Simulation summary

Mn7Ni (Pmmm) by PBEsol (remark: doubtful) → density 8.728 g/cc, average nearest-neighbor distance ⟨d_NN⟩ 2.449 Å, a-axis length 2.472 Å, cell parameter along the b axis 4.941 Å, length of lattice vector c 6.906 Å, average nearest-neighbor distance at the 8-coordinate Mn site 2.454 Å
Sc3Ni2Cd (P4/mmm) by r2SCAN → density 5.722 g/cc, average nearest-neighbor distance ⟨d_NN⟩ 2.781 Å, a-axis length 3.194 Å, length of lattice vector c 10.37 Å, average nearest-neighbor distance at the 14-coordinate Cd site 3.194 Å
UPd2Ge2 (I4/mmm) by PBEsol (remark: not the ground state) → density 11.28 g/cc, average nearest-neighbor distance ⟨d_NN⟩ 2.579 Å, a-axis length 4.097 Å, length of lattice vector c 10.45 Å, average nearest-neighbor distance at the 4-coordinate Pd site 2.492 Å; vs expt.: a = 4.2, c = 10.23 Å (ThCr2Si2 type)
MnZn12 (Im-3) by r2SCAN → density 7.185 g/cc, average nearest-neighbor distance ⟨d_NN⟩ 2.643 Å, a-axis length 7.294 Å, average nearest-neighbor distance at the 11-coordinate Zn site 2.725 Å
AlRu7 (P2/m) by r2SCAN → density 11.14 g/cc, average nearest-neighbor distance ⟨d_NN⟩ 2.647 Å, a-axis length 4.617 Å, cell parameter along the b axis 2.702 Å, length of lattice vector c 8.922 Å, ∠(a, c) of the conventional cell 100.4 degrees
LaCuOTe (P4/nmm) by r2SCAN → density 7.021 g/cc, average nearest-neighbor distance ⟨d_NN⟩ 2.524 Å, a-axis length 4.178 Å, length of lattice vector c 9.376 Å, average nearest-neighbor distance at the 4-coordinate Te site 2.647 Å; vs expt.: a = 4.178 Å (single crystal, 153 K, single-crystal X-ray diffraction)
BaCaTiSe4 (P21/m) by r2SCAN → density 4.342 g/cc, average nearest-neighbor distance ⟨d_NN⟩ 2.579 Å, a-axis length 6.980 Å, cell parameter along the b axis 7.065 Å, length of lattice vector c 8.809 Å, ∠(a, c) of the conventional cell 107.6 degrees
GeSc2S4 (Cccm) by r2SCAN → density 3.327 g/cc, average nearest-neighbor distance ⟨d_NN⟩ 2.570 Å, a-axis length 7.488 Å, cell parameter along the b axis 10.49 Å, length of lattice vector c 7.391 Å
Cr4Ga (I4/m) by PBEsol (remark: doubtful) → density 7.776 g/cc
Pb2Mg6Se7S (Cm) by HSE06 → density 5.304 g/cc, average nearest-neighbor distance ⟨d_NN⟩ 2.735 Å, a-axis length 13.81 Å, cell parameter along the b axis 7.952 Å, length of lattice vector c 8.019 Å, ∠(a, c) of the conventional cell 125.5 degrees
CaZnPH (P63mc) by PBEsol → density 3.526 g/cc, average nearest-neighbor distance ⟨d_NN⟩ 2.036 Å, a-axis length 3.976 Å, length of lattice vector c 9.456 Å, mean radius of the first coordination shell around the zinc site 1.690 Å
Mo3NbCN3 (Amm2) by r2SCAN → density 8.701 g/cc, average nearest-neighbor distance ⟨d_NN⟩ 2.139 Å, a-axis length 3.009 Å, cell parameter along the b axis 6.003 Å, length of lattice vector c 9.189 Å, average nearest-neighbor distance at the 6-coordinate Mo site 2.209 Å
Nb3Au (P4/nmm) by r2SCAN → density 11.06 g/cc, average nearest-neighbor distance ⟨d_NN⟩ 2.837 Å, a-axis length 3.357 Å, length of lattice vector c 12.68 Å, average nearest-neighbor distance at the 14-coordinate Au site 3.029 Å
Mg2Au10AlGa (P-4m2) by PBEsol → density 14.06 g/cc, average nearest-neighbor distance ⟨d_NN⟩ 2.758 Å, a-axis length 6.807 Å, length of lattice vector c 5.392 Å, average nearest-neighbor distance at the 12-coordinate Mg site 3.113 Å
MgHgZnTe3 (Imm2) by HSE06 → density 5.712 g/cc, average nearest-neighbor distance ⟨d_NN⟩ 2.742 Å, a-axis length 4.507 Å, cell parameter along the b axis 4.519 Å, length of lattice vector c 19.21 Å, average nearest-neighbor distance at the 4-coordinate Te site 2.768 Å
Hf2ZrWNi2Si6 (Cm) by r2SCAN → density 8.277 g/cc, average nearest-neighbor distance ⟨d_NN⟩ 2.494 Å, a-axis length 7.424 Å, cell parameter along the b axis 7.273 Å, length of lattice vector c 7.068 Å, ∠(a, c) of the conventional cell 105.2 degrees
Zn4Sn2Te3Se3 (C2/m) by r2SCAN → density 5.759 g/cc, average nearest-neighbor distance ⟨d_NN⟩ 2.672 Å, a-axis length 21.21 Å, cell parameter along the b axis 4.097 Å, length of lattice vector c 7.602 Å, ∠(a, c) of the conventional cell 102.5 degrees
CeSc2In3 (P4/mmm) by PBEsol → density 6.993 g/cc, average nearest-neighbor distance ⟨d_NN⟩ 3.110 Å, a-axis length 3.226 Å, length of lattice vector c 13.10 Å, average nearest-neighbor distance at the 12-coordinate Sc site 3.133 Å
1T-TiS2 (P-3m1) by r²SCAN+D3(BJ) → density 3.261 g/cc, average nearest-neighbor distance ⟨d_NN⟩ 2.416 Å, a-axis length 3.404 Å, length of lattice vector c 5.683 Å, average nearest-neighbor distance at the 6-coordinate Ti site 2.416 Å; vs expt.: density 3.22 g/cm³ (293 K), a = 3.407, c = 5.695 Å (1T, CdI2-type)
Y8Au (P-62m) by PBEsol → density 5.772 g/cc, average nearest-neighbor distance ⟨d_NN⟩ 3.170 Å, a-axis length 9.132 Å, length of lattice vector c 3.618 Å, average nearest-neighbor distance at the 6-coordinate Au site 2.937 Å
MgW5Se8 (F-43m) by PBEsol → density 8.807 g/cc, average nearest-neighbor distance ⟨d_NN⟩ 2.440 Å, a-axis length 10.59 Å, mean radius of the first coordination shell around the tungsten site 2.557 Å
Co2PtAl3 (P3m1) by PBEsol → density 7.965 g/cc, average nearest-neighbor distance ⟨d_NN⟩ 2.531 Å, a-axis length 2.754 Å, length of lattice vector c 12.50 Å, average nearest-neighbor distance at the 12-coordinate Pt site 2.691 Å
NbFe2Au8 (C2/m) by PBEsol → density 16.66 g/cc, average nearest-neighbor distance ⟨d_NN⟩ 2.728 Å, a-axis length 14.57 Å, cell parameter along the b axis 3.947 Å, length of lattice vector c 6.387 Å, ∠(a, c) of the conventional cell 105.0 degrees
PbZrO3 (R-3) by r2SCAN → density 6.672 g/cc, average nearest-neighbor distance ⟨d_NN⟩ 2.134 Å, a-axis length 5.561 Å; vs expt.: PbZrO3 (Pbam): density 8.3 g/cm³
AgScS2 (P3m1) by HSE06 → density 4.286 g/cc, average nearest-neighbor distance ⟨d_NN⟩ 2.518 Å, a-axis length 3.784 Å, length of lattice vector c 6.779 Å, average nearest-neighbor distance at the 6-coordinate Sc site 2.592 Å
SnPb3Se2Te2 (Cmmm) by r2SCAN → density 7.562 g/cc, average nearest-neighbor distance ⟨d_NN⟩ 3.145 Å, a-axis length 8.939 Å, cell parameter along the b axis 12.68 Å, length of lattice vector c 4.468 Å, average nearest-neighbor distance at the 6-coordinate Sn site 3.129 Å
NbZr2C2 (Immm) by r2SCAN → density 6.746 g/cc, average nearest-neighbor distance ⟨d_NN⟩ 2.237 Å, a-axis length 3.215 Å, cell parameter along the b axis 4.772 Å, length of lattice vector c 9.604 Å, average nearest-neighbor distance at the 4-coordinate Nb site 2.240 Å
Mg3WCu12 (P4/mmm) by r2SCAN → density 8.162 g/cc, average nearest-neighbor distance ⟨d_NN⟩ 2.601 Å, a-axis length 3.816 Å, length of lattice vector c 14.24 Å, average nearest-neighbor distance at the 12-coordinate Cu site 2.639 Å
Mg2In3GaO8 (R-3m) by r2SCAN → density 5.737 g/cc, average nearest-neighbor distance ⟨d_NN⟩ 2.042 Å, a-axis length 6.257 Å, length of lattice vector c 15.13 Å, average nearest-neighbor distance at the 6-coordinate In site 2.171 Å
CaMgSc8Cd2Zn4 (P2/m) by r2SCAN → density 4.446 g/cc, average nearest-neighbor distance ⟨d_NN⟩ 2.930 Å, a-axis length 8.554 Å, cell parameter along the b axis 4.905 Å, length of lattice vector c 8.614 Å, ∠(a, c) of the conventional cell 109.8 degrees
Sr2SnS3 (C2/m) by HSE06 → density 4.031 g/cc, average nearest-neighbor distance ⟨d_NN⟩ 2.977 Å, a-axis length 7.327 Å, cell parameter along the b axis 12.69 Å, length of lattice vector c 7.332 Å, ∠(a, c) of the conventional cell 109.4 degrees
Cu10AlCo (P-62m) by r2SCAN → density 8.532 g/cc, average nearest-neighbor distance ⟨d_NN⟩ 2.539 Å, a-axis length 4.400 Å, length of lattice vector c 8.372 Å, average nearest-neighbor distance at the 12-coordinate Co site 2.544 Å